First-principles data

When Al2SnO5 (Pnma, orthorhombic) is calculated with PBE, the hole mass (harmonic mean over directions) is 4.471 m_e.
When Zn2SeTe (P3m1, trigonal) is calculated with PBE, the hole mass (harmonic mean over directions) is 0.198 m_e, the shear modulus (Hill average) is 19.11 GPa, the Young's modulus (Hill average) is 50.29 GPa, the elastic constant C11 is 74.00 GPa and the elastic constant C12 is 36.67 GPa.
When cubic LaTiO3 (Pm-3m) (-2.4% biaxial strain in the (001) plane) is calculated with optB88-vdW, the volume is 11.9 Å³ per atom. As measured, unstrained LaTiO3 (Pm-3m) has a volume of 12.05 Å³/atom (diffraction).
We ran MEAM (force field) on Fe (I4/mmm) (+2.25% shear strain between [100] and [001]) (remark: doubtful) and found that its energy relative to the unstrained cell is 1.528 meV/atom and its shear stress is 1.843 GPa.
We ran PBEsol on Pt4Mn3Al (Im-3m) (on the lattice of Ni4Mn3Al) and found that its net magnetic moment is 1.37 μB per atom.
We ran TPSS on KCuZrS3 (Cmcm) (+2% biaxial strain in the (100) plane, other dimensions held) and found that its calculated smallest direct gap is 0.643 eV. In experiments on KCuZrS3 (Cmcm), the optical gap is 1.4 eV (at an unstated temperature, by diffuse reflectance, on a powder).
When NaLaZr2O6 (P4/mmm, tetragonal) is calculated with MACE-MPA-0 (machine-learned potential), the volume is 14.4 Å³ per atom.
We ran PW91 on an ultrathin sheet of MnFeTe2 (in-plane uniaxial ε = -1%, ⊥ shortest lattice translation) and found that its density of states within about 0.2 eV of the Fermi level is 0.610 states/eV per atom, its spin polarisation near the Fermi level is 53.72 % and its largest spin moment on one atom is 2.075 μB.
When TiVC2 (R-3m, rhombohedral) ((11-20) in-plane biaxial strain of -1%) is calculated with GFN1-xTB (tight binding), the volume is 9.0 Å³ per atom.
When HfZrN2 (P4/mmm) (-2% uniaxial strain along [100]) is calculated with PBEsol, the lowest optical phonon at the zone centre (negative if imaginary) is 177.2 cm⁻¹.
When cubic SrTiO3 (Pm-3m) (+0.8% uniaxial strain along [111]) is calculated with PBE, the volume is 12.2 Å³ per atom. Experiment gives unstrained SrTiO3 (Pm-3m) a volume of 11.85 Å³/atom (diffraction).
When Ta2O5 (Cm) (+3% shear strain between [010] and [001]) is calculated with PBEsol, the calculated smallest direct gap is 3.107 eV. In experiments on unstrained Ta2O5 (Amm2), the band gap is 4.0 eV (powder, diffuse reflectance).